DFT results

orthorhombic In3Ga5As8 in Fmm2, No. 42, Sb incorporated on the As sublattice (Sb_As) (next to 4 Ga), 1 in every 16 substituted | RS-DDH | calculated maximum gap around the Fermi energy: 0.478 eV | calculated energy of the lowest unoccupied state relative to the highest occupied state: 0.478 eV
Ti2ZrMoSe8, sheet | PBEsol | electronic DOS in a window of about ±0.4 eV centered on the Fermi energy: 0.482 states/eV per atom | spin polarization near the Fermi level: 4.10 % | maximum spin magnetic moment on a single atom: 0.487 μ_B
beta′-molybdic oxide, P incorporated on the Mo sublattice (P_Mo) (4-fold site), 1 in every 8 substituted | LDA | calculated maximum gap around the Fermi energy: 1.310 eV | calculated energy of the lowest unoccupied state relative to the highest occupied state: 0.181 eV; vs experiment: undoped MoO3 (orthorhombic alpha-MoO3, Pnma): band gap 3.2 eV
hexagonal Hf2ZnC in P63/mmc, No. 194 | LDA | electronic DOS in a window of about ±0.2 eV centered on the Fermi energy: 0.587 states/eV per atom
trigonal CdZn3S2Te2 (11-20) surface in P3m1, No. 156, 10.3-Å-thick slab | LDA | VBM depth below vacuum: 5.6 eV
rhombohedral Cs5AuAs2 in R-3m, No. 166 | PET-OMAD-S (machine-learned potential) | elastic constant C44: 3.99 GPa | Poisson's ratio (Voigt–Reuss–Hill average): 0.327 | polycrystalline P-wave velocity: 2.144 km s⁻¹ | transverse acoustic velocity vT in polycrystalline form: 1.086 km s⁻¹ | Debye temperature ΘD from the average sound velocity: 107.9 K
Na5LiBi2O8 in Cmmm | LDA | calculated energy band gap: 0.6 eV
Hf3N4 in R-3m | TASK | calculated smallest valence-to-conduction band gap at the same k-point: 2.391 eV; vs experiment: Hf3N4 (I-43d): band gap 2.05 eV (soft X-ray absorption and emission spectroscopy)
monoclinic K2CdPbO4 in P2/m, No. 10, neutral Pb vacancy (V_Pb), pure-element reservoirs, 32-atom supercell | MACE-MPA-0 (machine-learned potential) | E_form: 6.5 eV
tetragonal La5YAg4 in P4/mmm, No. 123 | SevenNet-0 (machine-learned potential) | bulk modulus: 44 GPa
orthorhombic WSiGe in Amm2, No. 38 | TASK | electronic DOS in a window of about ±0.4 eV centered on the Fermi energy: 0.304 states/eV per atom
monoclinic K2Te5 in C2/m, No. 12 | PBEsol0 | calculated maximum gap around the Fermi energy: 1.574 eV | calculated energy of the lowest unoccupied state relative to the highest occupied state: 1.574 eV
triclinic Ti8C3N5 in P-1, No. 2, neutral N vacancy (V_N) (site 1 of 3), 32-atom supercell | PBEsol | electronic DOS in a window of about ±0.4 eV centered on the Fermi energy: 0.335 states/eV per atom
cubic Ta4Pt4Al3In in P-43m, No. 215 | r2SCAN+SOC | calculated energy band gap: 0.8 eV
Ta8Pd in I4/mmm, (100) surface, 19.3 Å film | HSE06 | work function Φ: 3.8 eV
orthorhombic Fe4Pd3Pt2 in Imm2, No. 44 | MACE-MPA-0 (machine-learned potential) | Hill shear modulus: 73.44 GPa | Young's modulus (Voigt–Reuss–Hill average): 193.8 GPa | maximum zone-centre phonon frequency ω_max of the modelled cell: 211.5 cm^-1 | excess enthalpy over a mechanical mixture of I4/mmm Fe4Pd5 and I4/mmm Fe4Pt5: -4.477 meV/atom | Poisson's ratio (Voigt–Reuss–Hill average): 0.319 | polycrystalline P-wave velocity: 4.786 km s⁻¹
trigonal MgPb2S2Se in P3m1, No. 156 | EV93 | me*: 0.32 m₀
LiS in Fmmm | r2SCAN | me*: 0.58 m₀
monoclinic CoPt2Al4 in P2/m, No. 10 | r2SCAN | D_calc: 9.180 g/cm³ | mean nearest-neighbour (NN) spacing: 2.466 Å | unit cell dimension a: 7.149 Å | b: 4.152 Å | c-axis lattice parameter: 7.233 Å | lattice angle β of the conventional cell: 110.2 deg
hexagonal SrCaNI in P63mc, No. 186, neutral Ca vacancy (V_Ca), 32-atom supercell | DD-RSH-CAM | calculated maximum gap around the Fermi energy: 0.964 eV | calculated energy of the lowest unoccupied state relative to the highest occupied state: 0.628 eV | net spin magnetization integrated over the cell: 2 μ_B | maximum spin magnetic moment on a single atom: 0.679 μ_B
triclinic InGa5Al2N4P4 in P1, No. 1 | MACE-MPA-0 (machine-learned potential) | Hill shear modulus: 40.03 GPa | Young's modulus (Voigt–Reuss–Hill average): 104.7 GPa | maximum zone-centre phonon frequency ω_max of the modelled cell: 502.3 cm^-1 | excess enthalpy over a mechanical mixture of Cm In3AlN2P2 and Cm Ga3AlN2P2: 22.38 meV/atom | Poisson's ratio (Voigt–Reuss–Hill average): 0.307 | empirical Vickers hardness estimate: 6.045 GPa
geikielite (magnesium metatitanate), Sn incorporated on the Ti sublattice (Sn_Ti), 1 in every 8 substituted | SevenNet-l3i5 (machine-learned potential) | substitutional energy: 4.8 eV
monoclinic BaN3Cl in P21/m, No. 11, neutral antisite N on the Cl sublattice (N_Cl), 30-atom supercell | optB88-vdW | net spin magnetization integrated over the cell: 2 μ_B | maximum spin magnetic moment on a single atom: 1.700 μ_B
orthorhombic BaCaCdAsBi (110) surface in Cmc21, No. 36, 8.9-Å-thick slab | HSE06 | E_vac − E_CBM: 2.4 eV